Relaxed structures from a DFT study of Mn on Li's site in LiNbO3 (R3c)

They can include metastable forms and reference structures, such as a clean host or a free molecule. Learned potentials proposed many of the starting structures, and made any amorphous part.

A periodic cell (Li15MnNb16O48, charge +4, atomic moments summing to 2 μB), relaxed in r2SCAN with forces of up to 0.46 eV/Å left:
80
Lattice="-5.1376 -8.8986 0 -10.2753 0 0 -5.1376 -2.9662 -9.2559" pbc="T T T"
Li -7.758 -7.382 -9.25
Li -12.796 -7.384 -9.247
Li -10.277 -3.021 -9.249
Mn -5.132 -2.963 -9.104
Nb -17.865 -10.339 -8.575
Nb -12.913 -10.293 -8.579
Nb -15.448 -6.041 -8.575
Nb -10.273 -5.932 -8.515
O -9.435 -10.66 -7.806
O -14.785 -4.285 -7.807
O -6.589 -2.847 -7.8
O -12.162 -8.837 -7.667
O -9.269 -7.298 -7.666
O -11.966 -6.126 -7.672
O -6.824 -6.106 -7.681
O -9.599 -4.379 -7.663
O -11.846 -2.842 -7.679
O -14.488 -10.56 -7.638
O -17.299 -8.856 -7.634
O -14.441 -7.271 -7.631
Li -10.279 -8.897 -6.997
Li -7.709 -4.452 -7.004
Li -12.836 -4.444 -7.004
Li -15.405 -8.898 -6.815
Nb -12.841 -7.384 -6.205
Nb -7.73 -7.423 -6.209
Nb -10.256 -2.979 -6.211
Nb -5.134 -2.963 -6.129
O -16.071 -10.329 -5.36
O -13.847 -8.751 -5.359
O -8.731 -8.781 -5.352
O -16.325 -7.611 -5.354
O -10.993 -10.323 -5.342
O -11.168 -7.588 -5.318
O -8.392 -5.867 -5.327
O -13.521 -5.842 -5.346
O -6.095 -4.359 -5.332
O -11.264 -4.334 -5.326
O -8.575 -3.165 -5.349
O -13.718 -3.104 -5.338
Li -12.904 -10.376 -4.683
Li -17.948 -10.321 -4.677
Li -15.379 -5.987 -4.674
Li -10.275 -5.932 -4.662
Nb -15.414 -8.896 -3.912
Nb -10.334 -8.859 -3.927
Nb -7.707 -4.525 -3.934
Nb -12.777 -4.41 -3.93
O -6.83 -9.086 -3.068
O -14.726 -7.343 -3.055
O -9.271 -1.375 -3.058
O -11.97 -9.054 -2.981
O -9.615 -7.355 -3.016
O -11.836 -5.785 -3.013
O -6.728 -5.835 -2.977
O -9.366 -4.651 -3.012
O -4.219 -4.623 -3.009
O -12.13 -2.904 -2.981
O -7.015 -2.932 -3.023
O -4.164 -1.345 -3.013
Li -12.851 -7.374 -2.403
Li -7.729 -7.448 -2.396
Li -10.236 -2.973 -2.394
Li -5.128 -2.966 -2.303
Nb -5.047 -5.847 -1.681
Nb -7.674 -1.622 -1.696
Nb -2.684 -1.439 -1.681
Nb -10.273 -5.93 -1.645
O -13.792 -8.915 -0.669
O -8.381 -8.811 -0.733
O -5.947 -7.489 -0.676
O -11.295 -7.315 -0.742
O -13.718 -6.137 -0.729
O -8.571 -6.12 -0.734
O -10.964 -4.359 -0.738
O -5.8 -4.424 -0.707
O -8.733 -2.848 -0.735
O -3.557 -2.807 -0.718
O -6.071 -1.672 -0.707
O -11.102 -1.4 -0.675

A periodic cell (Li15MnNb16O48, charge +2, atomic moments summing to 3.9 μB), relaxed in r2SCAN with forces of up to 0.28 eV/Å left:
80
Lattice="-5.1376 -8.8986 0 -10.2753 0 0 -5.1376 -2.9662 -9.2559" pbc="T T T"
Li -12.805 -7.383 -9.251
Li -7.744 -7.399 -9.25
Mn -5.126 -2.952 -9.115
Nb -17.863 -10.363 -8.604
Nb -12.909 -10.292 -8.586
Nb -15.408 -6.015 -8.526
Nb -10.276 -5.933 -8.536
O -9.425 -10.67 -7.807
O -6.611 -2.846 -7.807
O -14.508 -10.561 -7.661
O -12.148 -8.842 -7.661
O -9.281 -7.301 -7.673
O -11.959 -6.129 -7.673
O -6.822 -6.132 -7.681
O -9.595 -4.381 -7.676
O -11.85 -2.853 -7.674
O -17.314 -8.867 -7.647
O -14.425 -7.335 -7.649
O -14.733 -4.439 -7.637
Li -10.264 -8.912 -6.974
Li -7.701 -4.44 -7.003
Li -12.831 -4.466 -6.949
Li -15.413 -8.912 -6.848
Nb -12.832 -7.4 -6.207
Nb -7.726 -7.409 -6.217
Nb -10.274 -2.983 -6.22
Nb -5.123 -2.973 -6.156
O -16.082 -10.326 -5.368
O -10.97 -10.325 -5.36
O -13.836 -8.769 -5.356
O -8.72 -8.789 -5.368
O -16.321 -7.602 -5.361
O -13.519 -5.859 -5.35
O -6.132 -4.339 -5.352
O -8.583 -3.148 -5.369
O -11.166 -7.591 -5.325
O -8.405 -5.87 -5.344
O -11.269 -4.335 -5.342
O -13.715 -3.106 -5.336
Li -10.283 -5.933 -4.651
Li -12.874 -10.373 -4.639
Li -17.952 -10.338 -4.631
Li -15.397 -5.957 -4.636
Nb -15.406 -8.893 -3.921
Nb -10.282 -8.881 -3.91
Nb -7.713 -4.465 -3.938
Nb -12.826 -4.425 -3.913
O -6.813 -9.084 -3.057
O -14.735 -7.339 -3.058
O -4.24 -4.608 -3.051
O -9.278 -1.366 -3.055
O -11.951 -9.075 -3.015
O -9.591 -7.355 -3.025
O -11.854 -5.807 -3.027
O -6.725 -5.799 -3.041
O -9.394 -4.636 -3.032
O -12.136 -2.91 -3.002
O -7.036 -2.912 -3.032
O -4.138 -1.349 -3.02
Li -12.868 -7.402 -2.38
Li -7.686 -7.424 -2.347
Li -5.133 -2.959 -2.298
Li -10.252 -2.949 -2.341
Nb -10.285 -5.901 -1.654
Nb -5.116 -5.89 -1.64
Nb -7.698 -1.543 -1.641
Nb -2.598 -1.457 -1.626
O -6.125 -7.275 -0.759
O -13.671 -8.895 -0.705
O -8.386 -8.822 -0.739
O -11.283 -7.319 -0.75
O -13.739 -6.127 -0.731
O -8.61 -6.094 -0.717
O -10.972 -4.377 -0.736
O -5.803 -4.367 -0.739
O -8.718 -2.857 -0.73
O -3.543 -2.817 -0.715
O -6.056 -1.655 -0.717
O -11.119 -1.518 -0.685
Li -5.114 -0.042 -0.002

A periodic cell (Li15MnNb16O48, atomic moments summing to 3.8 μB), relaxed in r2SCAN with forces of up to 0.11 eV/Å left:
80
Lattice="-5.1376 -8.8986 0 -10.2753 0 0 -5.1376 -2.9662 -9.2559" pbc="T T T"
Mn -15.405 -2.986 -9.254
Li -10.272 -2.966 -9.253
Li -7.716 -7.413 -9.242
Nb -17.9 -10.382 -8.588
Nb -15.406 -6.04 -8.602
Nb -12.898 -10.326 -8.55
Nb -10.271 -5.923 -8.535
O -14.539 -10.55 -7.658
O -9.375 -10.562 -7.681
O -12.147 -8.838 -7.659
O -14.411 -7.334 -7.659
O -9.288 -7.294 -7.671
O -11.958 -6.117 -7.672
O -6.825 -6.102 -7.661
O -14.784 -4.4 -7.662
O -9.583 -4.386 -7.66
O -11.843 -2.868 -7.663
O -6.712 -2.818 -7.709
O -17.307 -8.849 -7.622
Li -12.867 -4.462 -6.953
Li -7.692 -4.439 -6.954
Li -15.424 -8.907 -6.891
Li -10.249 -8.904 -6.949
Nb -7.675 -7.395 -6.27
Nb -12.843 -7.41 -6.223
Nb -10.287 -2.976 -6.219
Nb -5.102 -2.962 -6.246
O -16.101 -10.327 -5.354
O -10.972 -10.321 -5.353
O -13.832 -8.782 -5.353
O -13.539 -5.871 -5.362
O -13.715 -3.141 -5.355
O -8.607 -3.132 -5.358
O -8.705 -8.737 -5.33
O -16.294 -7.589 -5.348
O -11.171 -7.583 -5.348
O -8.409 -5.865 -5.344
O -11.268 -4.35 -5.347
O -6.139 -4.289 -5.33
Li -7.699 -10.351 -4.645
Li -10.271 -5.942 -4.633
Li -5.135 -5.919 -4.636
Li -7.706 -1.487 -4.634
Nb -10.263 -8.919 -3.978
Nb -7.701 -4.491 -3.972
Nb -15.407 -8.887 -3.916
Nb -12.828 -4.445 -3.924
O -4.248 -4.627 -3.053
O -4.143 -1.386 -3.054
O -11.949 -9.072 -3.039
O -6.814 -9.082 -3.043
O -14.719 -7.36 -3.03
O -9.616 -7.377 -3.004
O -11.863 -5.819 -3.04
O -6.712 -5.823 -3.047
O -9.396 -4.612 -3.031
O -12.154 -2.92 -3.036
O -7.049 -2.931 -3.006
O -9.29 -1.356 -3.039
Li -12.834 -7.427 -2.305
Li -7.695 -7.427 -2.328
Li -10.262 -2.953 -2.312
Li -5.146 -2.978 -2.317
Nb -10.231 -5.925 -1.686
Nb -7.641 -1.507 -1.679
Nb -5.124 -5.889 -1.628
Nb -2.627 -1.484 -1.634
O -6.129 -7.281 -0.751
O -11.201 -1.67 -0.752
O -13.507 -8.829 -0.739
O -8.392 -8.834 -0.727
O -11.268 -7.249 -0.69
O -13.75 -6.104 -0.717
O -8.578 -6.098 -0.725
O -10.977 -4.396 -0.715
O -5.829 -4.378 -0.728
O -3.571 -2.858 -0.726
O -8.717 -2.789 -0.694
O -6.006 -1.659 -0.72
Li -7.688 -4.408 -0.002

A periodic cell (Li15MnNb16O48, charge +6), relaxed in r2SCAN with forces of up to 0.34 eV/Å left:
80
Lattice="-5.1376 -8.8986 0 -10.2753 0 0 -5.1376 -2.9662 -9.2559" pbc="T T T"
Li -12.769 -7.4 -9.255
Mn -5.133 -2.967 -9.168
Nb -17.844 -10.312 -8.554
Nb -12.965 -10.299 -8.547
Nb -15.426 -6.082 -8.549
Nb -10.277 -5.936 -8.511
O -9.433 -10.703 -7.822
O -14.821 -4.271 -7.815
O -6.565 -2.824 -7.811
O -12.16 -8.851 -7.672
O -9.26 -7.303 -7.668
O -11.976 -6.136 -7.677
O -6.813 -6.094 -7.678
O -9.603 -4.374 -7.668
O -11.856 -2.842 -7.679
O -14.532 -10.534 -7.623
O -17.268 -8.842 -7.625
O -14.445 -7.319 -7.617
Li -7.704 -4.455 -7.061
Li -12.837 -4.436 -7.054
Li -10.293 -8.903 -7.047
Li -15.412 -8.902 -6.784
Nb -12.849 -7.377 -6.21
Nb -7.737 -7.437 -6.216
Nb -10.247 -2.983 -6.214
Nb -5.136 -2.966 -6.119
O -16.06 -10.341 -5.341
O -10.997 -10.319 -5.349
O -8.731 -8.782 -5.339
O -13.847 -8.741 -5.346
O -16.338 -7.625 -5.341
O -11.165 -7.575 -5.324
O -8.408 -5.875 -5.329
O -13.521 -5.842 -5.335
O -11.252 -4.352 -5.33
O -6.094 -4.366 -5.33
O -8.573 -3.17 -5.347
O -13.71 -3.103 -5.346
Li -12.909 -10.372 -4.756
Li -17.942 -10.326 -4.748
Li -15.388 -5.998 -4.745
Li -10.276 -5.937 -4.67
Nb -10.373 -8.823 -3.971
Nb -7.727 -4.574 -3.974
Nb -12.723 -4.398 -3.973
Nb -15.411 -8.899 -3.912
O -11.984 -9.052 -2.974
O -6.819 -9.082 -3.029
O -9.632 -7.362 -3.012
O -14.73 -7.348 -3.028
O -11.838 -5.769 -3.007
O -6.72 -5.846 -2.973
O -9.356 -4.661 -3.005
O -4.203 -4.561 -3.016
O -6.985 -2.966 -3.029
O -12.117 -2.89 -2.978
O -9.276 -1.371 -3.034
O -4.214 -1.36 -3.017
Li -12.842 -7.36 -2.427
Li -7.753 -7.446 -2.424
Li -10.224 -2.992 -2.416
Li -5.136 -2.964 -2.295
Nb -5.013 -5.758 -1.781
Nb -7.619 -1.679 -1.783
Nb -2.78 -1.461 -1.777
Nb -10.272 -5.933 -1.64
O -8.302 -8.823 -0.716
O -11.317 -7.313 -0.744
O -13.763 -6.194 -0.714
O -8.564 -6.149 -0.736
O -5.799 -4.43 -0.709
O -10.948 -4.342 -0.736
O -8.764 -2.772 -0.715
O -3.556 -2.81 -0.717
O -6.067 -1.681 -0.714
O -13.895 -8.931 -0.647
O -5.869 -7.575 -0.64
O -11.056 -1.299 -0.64
Li -2.627 -4.397 -0.004
Li -5.158 -0.075 -0.012

A periodic cell (Li15MnNb16O48, charge +1, atomic moments summing to 4.8 μB), relaxed in r2SCAN:
80
Lattice="-5.1376 -8.8986 0 -10.2753 0 0 -5.1376 -2.9662 -9.2559" pbc="T T T"
Li -10.27 -2.988 -9.25
Li -12.821 -7.393 -9.25
Li -7.728 -7.396 -9.246
Nb -17.907 -10.347 -8.549
Nb -12.9 -10.331 -8.549
Nb -15.419 -6.005 -8.548
Nb -10.271 -5.928 -8.534
O -9.363 -10.588 -7.708
O -14.537 -10.547 -7.656
O -12.153 -8.834 -7.664
O -14.425 -7.32 -7.654
O -9.277 -7.297 -7.668
O -11.959 -6.119 -7.673
O -6.824 -6.114 -7.673
O -14.755 -4.396 -7.705
O -9.589 -4.383 -7.666
O -11.847 -2.85 -7.666
O -6.702 -2.819 -7.706
O -17.272 -8.832 -7.649
Li -10.257 -8.905 -6.959
Li -12.852 -4.457 -6.96
Li -7.702 -4.436 -6.962
Li -15.409 -8.899 -6.865
Nb -12.83 -7.409 -6.22
Nb -7.713 -7.402 -6.221
Nb -10.28 -2.974 -6.22
Nb -5.138 -2.961 -6.208
O -16.096 -10.326 -5.354
O -10.962 -10.317 -5.365
O -13.837 -8.774 -5.356
O -8.702 -8.782 -5.366
O -13.534 -5.872 -5.363
O -6.136 -4.332 -5.366
O -13.735 -3.145 -5.356
O -8.599 -3.138 -5.354
O -16.312 -7.59 -5.347
O -11.159 -7.584 -5.339
O -8.401 -5.866 -5.348
O -11.27 -4.342 -5.35
Li -17.974 -10.367 -4.637
Li -12.852 -10.373 -4.633
Li -15.408 -5.938 -4.633
Li -10.273 -5.927 -4.63
Nb -15.408 -8.895 -3.915
Nb -10.272 -8.883 -3.928
Nb -7.711 -4.453 -3.929
Nb -12.829 -4.449 -3.929
O -11.94 -9.082 -3.05
O -4.246 -4.629 -3.051
O -6.814 -9.083 -3.042
O -14.729 -7.359 -3.034
O -9.581 -7.358 -3.032
O -11.853 -5.82 -3.036
O -6.72 -5.802 -3.043
O -9.389 -4.626 -3.04
O -12.163 -2.919 -3.041
O -7.014 -2.909 -3.047
O -9.281 -1.361 -3.037
O -4.148 -1.368 -3.049
Li -12.844 -7.428 -2.328
Li -7.687 -7.418 -2.321
Li -10.274 -2.953 -2.321
Li -5.133 -2.967 -2.308
Nb -10.275 -5.927 -1.633
Nb -5.115 -5.884 -1.631
Nb -7.677 -1.52 -1.632
Nb -2.618 -1.482 -1.633
O -13.502 -8.847 -0.754
O -6.136 -7.27 -0.755
O -8.386 -8.834 -0.725
O -11.26 -7.299 -0.73
O -13.74 -6.113 -0.713
O -8.602 -6.097 -0.721
O -10.969 -4.396 -0.728
O -5.823 -4.377 -0.728
O -8.706 -2.842 -0.725
O -3.575 -2.849 -0.729
O -11.189 -1.676 -0.749
O -6.023 -1.664 -0.72
Mn -15.411 -8.898 -0.012

A periodic cell (Li15MnNb16O48, charge +3, atomic moments summing to 2.9 μB), relaxed in r2SCAN with forces of up to 0.45 eV/Å left:
80
Lattice="-5.1376 -8.8986 0 -10.2753 0 0 -5.1376 -2.9662 -9.2559" pbc="T T T"
Mn -5.134 -2.963 -9.04
Nb -17.859 -10.359 -8.596
Nb -12.91 -10.285 -8.593
Nb -15.457 -6.04 -8.59
Nb -10.273 -5.93 -8.534
O -9.437 -10.656 -7.794
O -14.778 -4.292 -7.793
O -6.601 -2.85 -7.79
O -12.162 -8.832 -7.67
O -9.274 -7.296 -7.672
O -11.961 -6.123 -7.677
O -6.824 -6.115 -7.679
O -9.595 -4.382 -7.67
O -11.839 -2.845 -7.676
O -14.483 -10.565 -7.65
O -17.313 -8.867 -7.645
O -14.439 -7.264 -7.644
Li -10.274 -8.897 -6.993
Li -7.71 -4.45 -6.998
Li -12.837 -4.448 -7.001
Li -15.41 -8.899 -6.834
Nb -12.832 -7.385 -6.208
Nb -7.735 -7.417 -6.209
Nb -10.26 -2.987 -6.209
Nb -5.135 -2.963 -6.114
O -16.074 -10.331 -5.369
O -13.844 -8.754 -5.371
O -8.733 -8.79 -5.362
O -16.325 -7.609 -5.364
O -13.524 -5.839 -5.357
O -8.573 -3.165 -5.355
O -10.997 -10.325 -5.342
O -11.169 -7.588 -5.323
O -8.39 -5.871 -5.329
O -6.098 -4.361 -5.33
O -11.265 -4.334 -5.33
O -13.717 -3.102 -5.335
Li -12.902 -10.374 -4.656
Li -17.947 -10.326 -4.653
Li -15.383 -5.986 -4.651
Li -10.274 -5.932 -4.663
Nb -15.409 -8.896 -3.925
Nb -10.305 -8.883 -3.912
Nb -7.698 -4.481 -3.915
Nb -12.811 -4.421 -3.915
O -6.824 -9.09 -3.072
O -14.732 -7.344 -3.066
O -9.271 -1.367 -3.068
O -11.96 -9.059 -2.997
O -9.603 -7.352 -3.022
O -11.841 -5.799 -3.02
O -6.73 -5.826 -2.987
O -9.377 -4.643 -3.019
O -4.223 -4.633 -3.014
O -12.136 -2.91 -2.993
O -7.031 -2.92 -3.017
O -4.152 -1.343 -3.013
Li -7.716 -7.452 -2.397
Li -12.865 -7.387 -2.4
Li -10.237 -2.956 -2.39
Li -5.133 -2.963 -2.297
Nb -10.273 -5.928 -1.663
Nb -5.083 -5.901 -1.646
Nb -7.711 -1.543 -1.646
Nb -2.617 -1.446 -1.643
O -13.729 -8.9 -0.669
O -8.381 -8.809 -0.746
O -5.975 -7.44 -0.668
O -11.277 -7.318 -0.745
O -13.718 -6.131 -0.738
O -8.576 -6.105 -0.737
O -10.974 -4.37 -0.741
O -5.799 -4.422 -0.716
O -8.73 -2.851 -0.745
O -3.552 -2.808 -0.722
O -6.072 -1.667 -0.712
O -11.121 -1.455 -0.666
Li -7.665 -4.402 -0.001
Li -2.627 -4.431 0
Li -5.12 -0.054 -0.001

A periodic cell (Li15MnNb16O48, charge +5, atomic moments summing to 1.1 μB), relaxed in r2SCAN with forces of up to 0.61 eV/Å left:
80
Lattice="-5.1376 -8.8986 0 -10.2753 0 0 -5.1376 -2.9662 -9.2559" pbc="T T T"
Li -10.284 -3.026 -9.255
Li -12.793 -7.38 -9.243
Mn -5.125 -2.947 -9.131
Nb -17.854 -10.325 -8.554
Nb -12.933 -10.299 -8.555
Nb -15.443 -6.05 -8.561
Nb -10.275 -5.93 -8.509
O -9.437 -10.671 -7.806
O -14.809 -4.274 -7.806
O -6.589 -2.831 -7.795
O -12.164 -8.841 -7.663
O -9.264 -7.298 -7.668
O -11.967 -6.128 -7.67
O -6.82 -6.098 -7.673
O -9.602 -4.374 -7.662
O -11.856 -2.845 -7.673
O -14.513 -10.542 -7.631
O -17.281 -8.843 -7.629
O -14.438 -7.281 -7.626
Li -10.287 -8.892 -7.006
Li -7.712 -4.452 -7.017
Li -12.838 -4.448 -7.009
Li -15.404 -8.892 -6.801
Nb -12.843 -7.379 -6.205
Nb -7.73 -7.43 -6.213
Nb -10.251 -2.979 -6.212
Nb -5.135 -2.964 -6.125
O -16.072 -10.333 -5.354
O -13.852 -8.745 -5.353
O -10.993 -10.32 -5.34
O -8.732 -8.778 -5.348
O -16.333 -7.617 -5.342
O -11.168 -7.583 -5.316
O -8.405 -5.869 -5.328
O -13.515 -5.84 -5.337
O -6.096 -4.362 -5.329
O -11.255 -4.34 -5.32
O -8.575 -3.167 -5.346
O -13.717 -3.106 -5.334
Li -12.907 -10.372 -4.715
Li -17.951 -10.319 -4.685
Li -15.376 -5.991 -4.696
Li -10.281 -5.938 -4.662
Nb -7.722 -4.562 -3.963
Nb -15.411 -8.91 -3.913
Nb -10.349 -8.844 -3.945
Nb -12.742 -4.397 -3.946
O -9.265 -1.383 -3.058
O -6.824 -9.092 -3.049
O -11.977 -9.046 -2.975
O -14.728 -7.356 -3.037
O -9.621 -7.355 -3.012
O -11.831 -5.773 -3.006
O -6.725 -5.844 -2.975
O -9.356 -4.652 -3.003
O -4.211 -4.609 -3.002
O -6.985 -2.951 -3.032
O -12.125 -2.896 -2.967
O -4.179 -1.345 -3.014
Li -7.736 -7.452 -2.407
Li -12.843 -7.359 -2.424
Li -10.231 -2.977 -2.397
Li -5.111 -2.966 -2.296
Nb -7.626 -1.661 -1.763
Nb -5.039 -5.805 -1.725
Nb -2.731 -1.435 -1.706
Nb -10.267 -5.936 -1.638
O -8.366 -8.807 -0.721
O -5.906 -7.54 -0.678
O -11.307 -7.313 -0.735
O -13.737 -6.181 -0.723
O -8.565 -6.128 -0.731
O -5.801 -4.426 -0.704
O -10.95 -4.348 -0.734
O -8.738 -2.798 -0.724
O -3.558 -2.808 -0.716
O -6.065 -1.675 -0.712
O -13.853 -8.928 -0.649
O -11.097 -1.364 -0.639
Li -2.624 -4.415 0

A periodic cell (Li15MnNb16O48, charge -2, atomic moments summing to 1.9 μB), relaxed in r2SCAN with forces of up to 0.23 eV/Å left:
80
Lattice="-5.1376 -8.8986 0 -10.2753 0 0 -5.1376 -2.9662 -9.2559" pbc="T T T"
Mn -5.143 -2.95 -8.86
Nb -12.686 -10.481 -8.653
Nb -18.094 -10.479 -8.629
Nb -10.27 -5.956 -8.609
Nb -15.412 -5.82 -8.644
O -14.457 -10.591 -7.663
O -17.384 -8.886 -7.652
O -9.296 -7.292 -7.682
O -14.422 -7.224 -7.683
O -11.957 -6.102 -7.684
O -6.804 -6.074 -7.664
O -11.887 -2.84 -7.674
O -9.52 -10.463 -7.609
O -12.177 -8.89 -7.648
O -9.628 -4.414 -7.647
O -14.609 -4.319 -7.601
O -6.718 -3.026 -7.605
Li -15.404 -8.913 -7.058
Li -10.313 -8.826 -6.915
Li -12.767 -4.46 -6.925
Li -7.768 -4.529 -6.907
Nb -12.869 -7.418 -6.34
Nb -7.648 -7.447 -6.34
Nb -10.206 -2.911 -6.337
Nb -5.123 -2.972 -6.164
O -16.109 -10.313 -5.379
O -13.852 -8.754 -5.359
O -16.292 -7.585 -5.383
O -11.185 -7.594 -5.376
O -8.39 -5.878 -5.351
O -11.025 -10.349 -5.273
O -8.735 -8.716 -5.317
O -13.502 -5.857 -5.342
O -11.252 -4.263 -5.324
O -8.585 -3.175 -5.348
O -13.719 -3.069 -5.273
O -6.065 -4.359 -5.242
Li -7.686 -10.312 -4.657
Li -10.268 -5.926 -4.664
Li -7.754 -1.494 -4.659
Li -15.359 -5.978 -4.643
Nb -15.402 -8.92 -3.982
Nb -10.288 -8.87 -3.984
Nb -12.775 -4.48 -3.999
Nb -7.721 -4.534 -3.973
O -6.833 -9.059 -3.094
O -14.735 -7.362 -3.068
O -9.292 -1.391 -3.095
O -11.989 -9.026 -3.009
O -9.644 -7.362 -2.984
O -6.74 -5.871 -2.992
O -11.838 -5.803 -3.016
O -9.378 -4.654 -3.003
O -4.218 -4.612 -3.007
O -7.067 -2.954 -2.994
O -4.154 -1.329 -3.022
O -12.129 -2.922 -2.947
Li -7.769 -7.472 -2.384
Li -12.85 -7.359 -2.363
Li -10.21 -3.007 -2.381
Li -5.135 -2.964 -2.354
Nb -5.095 -5.885 -1.708
Nb -7.656 -1.49 -1.713
Nb -2.559 -1.501 -1.705
Nb -10.253 -5.931 -1.581
O -8.369 -8.804 -0.758
O -13.712 -6.135 -0.772
O -13.706 -8.934 -0.68
O -5.936 -7.366 -0.655
O -11.298 -7.275 -0.675
O -8.583 -6.129 -0.698
O -10.96 -4.361 -0.695
O -5.848 -4.405 -0.724
O -8.751 -2.79 -0.737
O -3.556 -2.811 -0.705
O -6.03 -1.639 -0.74
O -11.173 -1.429 -0.672
Li -10.24 -8.85 -0.018
Li -12.825 -4.489 -0.029
Li -7.75 -4.427 -0.014

A periodic cell (Li15MnNb16O48, charge -2, atomic moments summing to 3.8 μB), relaxed in r2SCAN with forces of up to 0.14 eV/Å left:
80
Lattice="-5.1376 -8.8986 0 -10.2753 0 0 -5.1376 -2.9662 -9.2559" pbc="T T T"
Nb -17.898 -10.392 -8.601
Nb -12.896 -10.377 -8.615
Nb -15.399 -6.039 -8.624
Nb -10.256 -5.978 -8.601
O -9.387 -10.55 -7.676
O -9.287 -7.323 -7.666
O -11.97 -6.097 -7.656
O -6.825 -6.097 -7.659
O -14.783 -4.399 -7.651
O -11.863 -2.874 -7.654
O -6.721 -2.838 -7.691
O -14.551 -10.528 -7.643
O -17.31 -8.864 -7.594
O -12.19 -8.86 -7.611
O -14.435 -7.333 -7.649
O -9.629 -4.413 -7.605
Li -10.274 -8.926 -6.969
Li -12.862 -4.472 -6.97
Li -7.712 -4.459 -6.98
Li -15.415 -8.915 -6.889
Nb -12.794 -7.407 -6.289
Nb -7.666 -7.399 -6.29
Nb -10.234 -2.973 -6.284
Nb -5.1 -2.966 -6.264
O -10.98 -10.315 -5.354
O -13.546 -5.858 -5.355
O -13.721 -3.12 -5.354
O -8.578 -3.118 -5.357
O -16.11 -10.314 -5.338
O -13.832 -8.717 -5.29
O -8.691 -8.726 -5.294
O -16.298 -7.571 -5.343
O -11.15 -7.568 -5.347
O -8.417 -5.861 -5.345
O -11.259 -4.282 -5.281
O -6.121 -4.287 -5.302
Li -17.958 -10.368 -4.663
Li -10.266 -5.919 -4.661
Li -12.834 -10.36 -4.646
Li -15.391 -5.935 -4.648
Nb -15.398 -8.941 -3.977
Nb -10.257 -8.93 -3.997
Nb -12.817 -4.492 -3.991
Nb -7.696 -4.499 -3.989
O -11.959 -9.07 -3.038
O -6.827 -9.061 -3.019
O -14.765 -7.378 -2.977
O -9.619 -7.39 -2.977
O -11.866 -5.843 -3.036
O -6.733 -5.829 -3.038
O -9.398 -4.605 -3.03
O -4.261 -4.604 -3.037
O -12.202 -2.941 -2.982
O -7.046 -2.943 -2.987
O -9.295 -1.381 -3.031
O -4.168 -1.393 -3.042
Li -12.846 -7.451 -2.326
Li -7.687 -7.435 -2.326
Li -10.285 -2.973 -2.331
Li -5.143 -2.994 -2.314
Nb -10.23 -5.928 -1.704
Nb -5.074 -5.892 -1.695
Nb -7.633 -1.509 -1.697
Nb -2.577 -1.483 -1.702
O -13.51 -8.823 -0.739
O -8.409 -8.828 -0.707
O -11.254 -7.236 -0.661
O -6.139 -7.225 -0.687
O -13.732 -6.093 -0.712
O -8.588 -6.075 -0.722
O -10.986 -4.387 -0.721
O -5.837 -4.373 -0.718
O -8.706 -2.788 -0.672
O -3.566 -2.795 -0.659
O -11.179 -1.658 -0.747
O -6.013 -1.643 -0.716
Mn -15.403 -8.888 -0.016
Li -7.672 -4.423 -0.017
Li -2.57 -4.426 -0.007
Li -5.118 -0.015 -0.005

A periodic cell (Li15MnNb16O48, charge -1, atomic moments summing to 0.9 μB), relaxed in r2SCAN with forces of up to 0.27 eV/Å left:
80
Lattice="-5.1376 -8.8986 0 -10.2753 0 0 -5.1376 -2.9662 -9.2559" pbc="T T T"
Mn -5.159 -2.948 -8.875
Nb -18.089 -10.481 -8.623
Nb -12.671 -10.439 -8.625
Nb -10.276 -5.926 -8.569
Nb -15.408 -5.838 -8.637
O -14.453 -10.634 -7.679
O -17.388 -8.884 -7.653
O -12.148 -8.888 -7.671
O -9.3 -7.282 -7.682
O -14.411 -7.233 -7.682
O -11.95 -6.123 -7.694
O -6.802 -6.08 -7.663
O -9.597 -4.412 -7.668
O -11.885 -2.845 -7.671
O -9.522 -10.465 -7.621
O -14.621 -4.316 -7.609
O -6.723 -3.018 -7.607
Li -15.406 -8.92 -7.079
Li -10.296 -8.824 -6.903
Li -12.773 -4.463 -6.934
Li -7.754 -4.526 -6.897
Nb -12.901 -7.411 -6.28
Nb -7.644 -7.443 -6.332
Nb -10.23 -2.893 -6.304
Nb -5.126 -2.97 -6.169
O -16.106 -10.309 -5.387
O -13.843 -8.793 -5.392
O -16.285 -7.59 -5.375
O -11.198 -7.596 -5.378
O -13.502 -5.859 -5.355
O -8.385 -5.875 -5.351
O -11.269 -4.309 -5.372
O -11.022 -10.347 -5.277
O -8.737 -8.713 -5.32
O -8.614 -3.173 -5.334
O -13.719 -3.071 -5.268
O -6.075 -4.349 -5.246
Li -7.697 -10.3 -4.665
Li -10.265 -5.935 -4.668
Li -15.361 -5.96 -4.646
Li -7.748 -1.507 -4.641
Nb -10.289 -8.877 -3.978
Nb -7.721 -4.536 -3.964
Nb -12.754 -4.413 -3.958
Nb -15.412 -8.889 -3.939
O -6.825 -9.07 -3.089
O -14.701 -7.35 -3.092
O -9.294 -1.374 -3.093
O -11.987 -9.027 -3.009
O -9.652 -7.36 -2.989
O -6.731 -5.873 -2.989
O -11.849 -5.781 -3.021
O -9.38 -4.655 -3.003
O -4.203 -4.64 -3.038
O -7.073 -2.95 -2.996
O -12.095 -2.901 -2.987
O -4.149 -1.336 -3.021
Li -7.77 -7.464 -2.389
Li -12.836 -7.353 -2.359
Li -10.188 -2.998 -2.364
Li -5.139 -2.971 -2.375
Nb -5.111 -5.881 -1.677
Nb -7.653 -1.486 -1.703
Nb -10.252 -5.931 -1.582
Nb -2.598 -1.488 -1.647
O -8.377 -8.812 -0.775
O -13.729 -6.133 -0.767
O -13.709 -8.932 -0.678
O -5.947 -7.395 -0.703
O -11.308 -7.27 -0.681
O -8.587 -6.137 -0.687
O -10.96 -4.364 -0.697
O -5.838 -4.403 -0.742
O -3.543 -2.863 -0.74
O -8.755 -2.786 -0.74
O -6.021 -1.643 -0.732
O -11.192 -1.444 -0.665
Li -10.247 -8.841 -0.017
Li -12.817 -4.504 -0.007
Li -7.753 -4.424 -0.02
